Computed values

Crystal  Space group  System  measured  Method  Remark  Result
HfZrAlN3  I4mm  -  -  PET-OMAD-S (machine-learned potential)  -  G_H 164.4 GPa; VRH Young's modulus 401.7 GPa; elastic stiffness coefficient c11 460.2 GPa; elastic stiffness coefficient c12 146.7 GPa; elastic stiffness coefficient c13 121.6 GPa; elastic stiffness coefficient c33 465.4 GPa
TaNbSi  P3m1  -  -  PBEsol  -  ΔE_f -0.1 eV atom⁻¹
cubic Laves phase LaIr2  -  -  volume = 18.92 Å³/atom (diffraction)  PBEsol  -  atomic volume 19 A^3/atom
NiB  Cmcm  -  volume = 8.02 Å³/atom (diffraction)  LDA  -  atomic volume 8 A^3/atom
MgO  Fm-3m  at 3 GPa  MgO (rocksalt, Fm-3m) at ambient pressure: electron mobility = 10 cm²/(V s) (300 K, Hall mobility)  PBEsol on HSE06 bands + SOC  -  electron mobility (directional average, 300 K) 308.7 cm2/V·s
fcc Ca  Fm-3m  +2% biaxial strain in the (111) plane, other dimensions held  unstrained Ca (Fm-3m): resistivity = 3.45 μΩ cm (293 K, electrical conductivity)  r²SCAN  doubtful  c-axis resistivity due to electron-phonon scattering at 300 K 5.222 μΩ cm; λ_e-ph 0.125
Ga2SbP  P-4m2  -  -  r2SCAN+D4  -  atomic volume 24 A^3/atom
IrCu  P4/mmm  -  -  PET-OMAD-S (machine-learned potential)  -  G_H 82.10 GPa; VRH Young's modulus 220.6 GPa; elastic stiffness coefficient c11 358.2 GPa; elastic stiffness coefficient c12 228.3 GPa; elastic stiffness coefficient c13 177.7 GPa; elastic stiffness coefficient c33 271.1 GPa